Computed values

ordered Ge₀.₂Si₀.₈C (space group I4̄m2, tetragonal); GFN1-xTB (tight binding); mean electron mass 0.42 electron masses
MnCoFe₂ (space group R3̄m, rhombohedral); MEAM (force field) (remark: without LO-TO splitting); top optical phonon 287 cm⁻¹
CSiO₄ (space group Cmmm, orthorhombic); r²SCAN; calculated smallest direct gap 2.495 eV
LaLuTe₆, two-dimensional structure; r²SCAN; work function 5.11 eV
Si₃P₄ (space group P6₃/m, hexagonal), P = 4 GPa; optB88-vdW; calculated band gap 0.00 eV
TaW5 (space group P2/m); RPBE; density of states within about 0.2 eV of the Fermi level 0.361 states/eV per atom
ordered GeTe₀.₇₅Se₀.₂₅ (space group Pm3̄m, cubic); SevenNet-0 (machine-learned potential); volume 26.2 Å³ per atom
alpha-Si₃N₄; rSCAN; calculated smallest direct gap 5.421 eV [expt.: optical gap = 5.6 eV (powder, diffuse reflectance edge)]
LaPb3 (space group Pm-3m); r²SCAN; volume 30.2 Å³ per atom [expt.: volume = 29.52 Å³/atom (diffraction)]
Cd₂PbSSe₂ (space group P3̄m1, trigonal), +3.6% (0001) biaxial strain, out-of-plane dimension fixed; PET-MAD-S 1.6 (machine-learned potential) (remark: without LO-TO splitting); top optical phonon 195 cm⁻¹
TaNbO5 (space group P2/m), -1.5% biaxial strain in the (010) plane, other dimensions held; GGA-PBEsol; calculated smallest direct gap 1.875 eV
GaLuO₃ (space group P6₃/mmc, hexagonal), +1% (0001) biaxial strain, out-of-plane dimension fixed; PET-OMAD-S (machine-learned potential) (remark: without LO-TO splitting); top optical phonon 613 cm⁻¹
ordered Mg₀.₅Zn₀.₅ (space group Pm3̄m, cubic), P = 5 GPa; r²SCAN; volume 16.0 Å³ per atom
Al3P2N (space group Cmc21); LDA; hole mass (harmonic mean over directions) 0.571 m_e
PdNi₃ (space group Pmmn, orthorhombic), FM; LDA; density of states within about 0.2 eV of the Fermi level 2.061 states/eV per atom; spin polarisation near the Fermi level -81.21 %; largest spin moment on one atom 0.709 μB
ordered Ba₀.₅Ca₀.₅CuO₂ (space group Amm2, orthorhombic), P = 2 GPa; PET-OMAD-S (machine-learned potential); volume 14.1 Å³ per atom
NbWMo2Se8 (space group Pmm2), -1.5% biaxial strain in the (010) plane; rev-vdW-DF2 (remark: doubtful); density of states within about 0.4 eV of the Fermi level 0.303 states/eV per atom
AgCuKI₃ (space group Pmm2, orthorhombic); GGA-PBEsol; lowest optical phonon at the zone centre (negative if imaginary) 29.66 cm⁻¹
Zn₆Se₃TeS₂ (space group P2, monoclinic); PET-OMat-S (machine-learned potential); energy of formation -0.52 eV per atom
AlGa₂As₂Sb (space group P3m1, trigonal); GGA-PBEsol; volume 24.7 Å³ per atom
rutile TiO₂ (space group P4₂/mnm, tetragonal), ε_[001] = -2.4%, uniaxial; PBE+D3(BJ)-ATM (remark: without LO-TO splitting); top optical phonon 794 cm⁻¹ [expt.: unstrained TiO2 (rutile, P42/mnm): highest zone-centre phonon = 826 cm⁻¹ (single crystal, B2g mode)]
TiNbS₃Se (space group P3m1, trigonal); PBE+D3(BJ); density 4.588 g/cm³; mean distance to the nearest neighbour 2.467 Å; lattice constant a 3.338 Å; lattice constant c 11.85 Å; mean distance from the Ti site to its 6 nearest neighbours 2.437 Å
ReMoW₂S₈ (space group P3m1, trigonal), -0.8% (0001) biaxial strain; GFN1-xTB (tight binding) (remark: doubtful: it relaxed to a cell whose proportions differ from the given one's by over 8%); density of states within about 0.4 eV of the Fermi level 0.223 states/eV per atom; energy relative to the unstrained cell 1.561 meV/atom; mean in-plane stress, positive in tension -1.726 GPa
ordered In₀.₃₇₅Ga₀.₅Al₀.₁₂₅As (space group Pm, monoclinic); PBE+D3(BJ) (remark: doubtful: it includes the strain energy of another functional's geometry); energy of formation -0.25 eV per atom